Calculated properties

Task: estimate the DFT (LDA) result for delafossite copper(I) aluminate in R-3m.
Answer: volume 10 Å³/atom
In the lab, it shows a volume of 10.04 Å³/atom (diffraction).

Task: estimate the DFT-PBE result for NbRu2 in I4/mmm.
Answer: volume 15 Å³/atom

Q: What does PBE+D3(BJ) give for zinc-blende GaSb in F-43m (at 2 GPa)?
A: The volume is 28 Å³/atom.

Q: What does DFT-PBEsol give for hcp lanthanum metal in P63/mmc (at 2 gigapascals)?
A: The volume is 32 Å³/atom.
When La (Fm-3m) at ambient pressure is measured, the volume is 37.30 Å³/atom (diffraction).

Q: What does DFT-PBEsol give for InB3P4 in I-42m?
A: The volume is 14 Å³/atom.

Q: What does optB88-vdW give for B2 GaRu in Pm-3m?
A: The volume is 14 Å³/atom.
Measurements on GaRu (Pm-3m) find a volume of 13.64 Å³/atom (diffraction).

Q: What does PET-OMAD-S (machine-learned potential) give for BAl3As4 in R3m?
A: The volume is 21 Å³/atom.

Q: What does AM05 give for padmaite (BiPdSe)?
A: The volume is 23 Å³/atom.